Formula; Symmetry; System; measured; Functional; Remark; Result
TlMnF₆; No. 148; -; -; PBEsol+DMFT; -; "largest screened d-shell local moment in the paramagnetic phase 3.871 Bohr magnetons; max. instantaneous d moment 3.923 Bohr magnetons"
NbVNi₄; No. 65; -; -; PBEsol; doubtful: it relaxed to a cell whose proportions differ from the given one's by over 8%; average volume per atom 12.0 Å3/atom
Sn3Si7; R3m; -; -; MACE-MPA-0 (machine-learned potential); -; "G_VRH 28.68 GPa; E_VRH 76.20 GPa; elastic stiffness coefficient c11 114.3 GPa; elastic stiffness coefficient c12 53.97 GPa; elastic stiffness coefficient c13 49.36 GPa; elastic stiffness coefficient c33 132.6 GPa"
vacancy-ordered double perovskite cesium hexachloroplumbate(IV); -; -; -; HSE06; -; calculated minimum direct band gap 2.847 eV
Sr₄As; No. 221; -; -; SevenNet-0 (machine-learned potential); -; bulk modulus 23 GPa
In₂Al₃P₂Sb₃; No. 160; at 0.5 GPa; -; r²SCAN; -; "lattice constant a 4.268 angstrom; cell length c 52.49 angstrom; ρ 4.439 g/cm3; mean NN distance 2.564 angstrom; shortest Sb–X distance (X in the first shell) 2.632 angstrom; distance from Sb to its farthest first-shell neighbor 2.799 angstrom"
K₂ThSnSe₄; No. 10; -; -; PBEsol; -; E_form -1.28 eV/atom
LiAgHgSiSe₃Te; No. 1; -; -; r2SCAN+SOC; -; calculated minimum direct band gap 0.888 eV
Ca₂Ag₂Al; No. 71; -; -; PBEsol+SOC; -; N(E) within ~0.2 eV of E_F 0.469 states/eV per atom
NaAlS₂; No. 166; -; -; AM05; -; lowest ω_opt(Γ) (< 0 if imaginary) -102.3 cm⁻¹
V₂Cu₃; No. 139; -; -; PBEsol; -; "elastic stiffness coefficient c33 224.8 GPa; elastic stiffness coefficient c44 116.1 GPa; Poisson's ratio ν_H in the Hill approximation 0.370; polycrystalline P-wave velocity 5.550 km/s; aggregate shear-wave velocity V_S 2.523 km/s; Debye temperature derived from elastic moduli 370.6 K"
CsPbO6I; P312; at 5 GPa; -; PBEsol; -; "lowest ω_opt(Γ) (< 0 if imaginary) 72.67 cm⁻¹; ⟨ε_∞⟩ 3.668; polarization-averaged long-wavelength refractive index 1.915"
Sr₃CaTe₄; No. 65; -; -; PBEsol; -; highest Γ-point phonon frequency of the simulation cell 177.8 cm⁻¹
SrPt₃Si₂; No. 191; -; -; PBEsol; without LO-TO splitting; ω_max(Γ) 384 cm⁻¹
WTaTiC₃; No. 174; -; -; AM05; -; E_form -0.15 eV/atom
Zr₃O; No. 167; -; volume = 17.83 Å³/atom (diffraction); BEEF-vdW; -; average volume per atom 18.2 Å3/atom
dimolybdenum carbide; No. 164; -; Mo2C (phase not stated): formation enthalpy = -10.9 kcal/mol (298 K); LAK; doubtful: it includes the strain energy of another functional's geometry; E_form -0.06 eV/atom
Cu₂GaBTe₄; No. 82; +1% uniaxial strain along [100]; -; HSE06; -; calculated E_g 1.56 eV
BaLuO₆Cl; No. 149; -; -; MACE-MPA-0 (machine-learned potential); -; average volume per atom 16.8 Å3/atom
ZnGa₂SnN₄; No. 82; -; -; LDA; -; average volume per atom 12.1 Å3/atom
ZnCd₂HgS₃Se; No. 6; -; -; Stillinger-Weber (force field); -; average volume per atom 24.3 Å3/atom
NaAgS; No. 216; -; -; rSCAN; -; average volume per atom 20.6 Å3/atom
Ac₂Lu₂Te₅S; No. 8; -2.4% biaxial strain in the (010) plane; -; HSE06; -; average volume per atom 31.8 Å3/atom
Sr₂IrGa; No. 160; -; -; PBEsol; -; bulk modulus 28 GPa